DFT results

r²SCAN gives rhombohedral Mn5Ni8Sn3 in #166 a volume of 13.4 Å³/atom.
PBEsol predicts that monoclinic Sc5O2 in #12 has a volume of 16.5 Å³/atom.
r²SCAN gives hexagonal Lu5Ga3 in #193 (non-spin-polarized) a volume of 24.3 Å³/atom.
r²SCAN gives cubic Cu4Al in #198 a volume of 12.2 Å³/atom.
r²SCAN gives cubic Li2CuSn in #216 a volume of 15.3 Å³/atom. As measured, it has a volume of 15.49 Å³/atom (diffraction).
r²SCAN gives CuGa3As2Se2 in P-4m2 a volume of 22.3 Å³/atom.
r²SCAN gives monoclinic Ti4N in #10 a volume of 14.5 Å³/atom.
r²SCAN gives orthorhombic ZnSnN2 in Pna21 a volume of 13.5 Å³/atom.
r²SCAN predicts that monoclinic La3Mg7Ga4 in #12 has a volume of 23.9 Å³/atom.
r²SCAN predicts that Zn8TeSe7 in P-4m2 has a volume of 23.4 Å³/atom.
r²SCAN gives monoclinic lanthanum oxyorthosilicate in #14 a volume of 14.7 Å³/atom.
r²SCAN gives tetragonal CaSnF4 in #123 a volume of 14.9 Å³/atom.